Computed values

cobalt aluminide [R3̄m, no. 166], R3̄m-ordered by MACE-MPA-0 (machine-learned potential) -> average volume per atom 12.2 A^3/atom
niobium arsenide [I4₁md, no. 109] by PBEsol -> GH 94.04 GPa, E_VRH 239.8 GPa, elastic stiffness coefficient c11 290.7 GPa, elastic stiffness coefficient c12 155.1 GPa, elastic stiffness coefficient c13 123.5 GPa, elastic stiffness coefficient c33 232.7 GPa
Fe₂Co₃Ag₃ [P4mm, no. 99], uniaxial strain ∥ [001]: +1.5% by LDA -> average volume per atom 12.7 A^3/atom
ordered Ga₀.₅Al₀.₅N [P3m1, no. 156] by PBEsol -> ε(0) 9.4
Mo₄Re [C2/m, no. 12] by PBEsol -> shortest Mo–neighbor distance in the first coordination shell 2.667 Å, longest Mo–neighbour distance in the first coordination sphere 2.720 Å
Pb₂HfSnO₆ [Pmm2, no. 25], same cell size and shape as Pb₂TiSnO₆ by PBE -> average nearest-neighbor distance ⟨dNN⟩ 2.114 Å, mean Hf-site bond distance (CN = 5) 2.029 Å
In2CuSn [P4/mmm] by WC -> D(E) averaged from about 0.2 eV below to about 0.2 eV above EF 0.440 states/eV per atom, Fermi velocity averaged over the Fermi surface 8.015 10⁵ m/s
ordered Zr₀.₅Ti₀.₅O₂ [Cmmm, no. 65], biaxial ε∥ = -1.6%, (100) plane by HSE06 -> theoretical bandgap 3.66 eV [experimental value: unstrained Zr0.5Ti0.5O2 (alloy, Pbcn): band gap 3.65 eV (diffuse reflectance at room temperature)]
ordered Ge₀.₅Si₂.₅N₄ [Pm, no. 6] by PET-OMAD-S+D3(BJ) (machine-learned potential) -> average volume per atom 10.6 A^3/atom
PbSi₂Ge₃ [I4̄m2, no. 119] by SevenNet-l3i5 (machine-learned potential) -> formation energy from the elements 0.12 eV/atom
TaBiS₅ [Pm, no. 6] by PBE -> formation energy from the elements -0.28 eV/atom
CoNi3Si8 [Cmmm], +2% biaxial strain in the (001) plane by PBE -> longest Co–neighbour distance in the first coordination sphere 2.343 Å, ε⊥ (normal to the (001) plane) -1.397 %
ordered HgS₀.₅Se₀.₅ [Cm, no. 8] by PET-OMAD-S (machine-learned potential) -> minimum optical phonon frequency ω_min at the Γ point (imaginary modes negative) 16.54 1/cm
NbW₆ [Fmmm, no. 69] by PBE -> formation energy from the elements -0.03 eV/atom
LiAuS₂ [Pnnm, no. 58] by PBEsol (remark: doubtful) -> minimum optical phonon frequency ω_min at the Γ point (imaginary modes negative) -42.54 1/cm
Mn₂Cu₃ [C2/m, no. 12], biaxial ε∥ = +3%, (001) plane by MACE-MPA-0 (machine-learned potential) -> elastic strain energy 7.009 meV atom⁻¹, mean in-plane normal stress in the tension-positive convention 2.428 GPa
1T-vanadium disulfide, same cell size and shape as TiS₂ by LDA -> net magnetization 0.27 μB/atom
PdTe2 [Pa-3] by rev-vdW-DF2 -> average volume per atom 24.5 A^3/atom [experimental value: PdTe2 (P-3m1): volume 23.90 Å³/atom (113 K, diffraction)]
As2Se3 [C2/m], -1% biaxial strain in the (100) plane by PBE+D3(BJ) -> average volume per atom 22.6 A^3/atom [experimental value: unstrained As2Se3 (C2/m): volume 23.13 Å³/atom (diffraction)]
HfZrNb₂N₄ [Pmm2, no. 25] by PBEsol -> formation energy from the elements -1.61 eV/atom
ordered In₀.₅Al₀.₅Sb [P3m1, no. 156], biaxial ε∥ = +1.2%, (0001) plane by SevenNet-0 (machine-learned potential) -> minimum optical phonon frequency ω_min at the Γ point (imaginary modes negative) 46.34 1/cm
magnesium metagermanate [R32, no. 155] by PBEsol -> formation energy from the elements -2.21 eV/atom [experimental value: MgGeO3 (phase not stated): formation enthalpy -1208.3 kJ/mol, or -2.5046 eV/atom (298 K)]
cubic tantalum nitride by r2SCAN -> D(E) averaged from about 0.2 eV below to about 0.2 eV above EF 0.397 states/eV per atom
CdHgS2 [P-4m2] by LDA -> formation energy from the elements -0.45 eV/atom
YTaBr7Cl [P1], +2.4% biaxial strain in the (100) plane by LDA -> hole effective mass mh* harmonically averaged over directions 0.991 m₀, elastic strain energy 3.574 meV atom⁻¹, mean in-plane normal stress in the tension-positive convention 0.833 GPa
Ga2Al2P3As [Amm2], +2.4% uniaxial strain along [010], other dimensions held by HSE06@PBE -> theoretical minimum direct band gap 2.087 eV
AuGaO₂ [P4/mmm, no. 123] by LDA -> formation energy from the elements -0.56 eV/atom
WHfS2Se2 [Pm] by PBE+D3(BJ) -> average volume per atom 20.4 A^3/atom
In₂GaAlS₆ [Cm, no. 8] by MACE-MPA-0 (machine-learned potential) -> bulk modulus 54 GPa
PbCdS₂ [P3m1, no. 156], same cell size and shape as PbZnS₂ by LDA -> theoretical bandgap 0.36 eV
YIn₅N₆ [P3̄m1, no. 164] by PBEsol (remark: without LO-TO splitting) -> ω_max(Γ) 576 1/cm
Fe₃Co₃B₄O₁₂ [R3, no. 146] by PBE+U -> unit-cell parameter a 8.291 Å, unit-cell parameter c 12.69 Å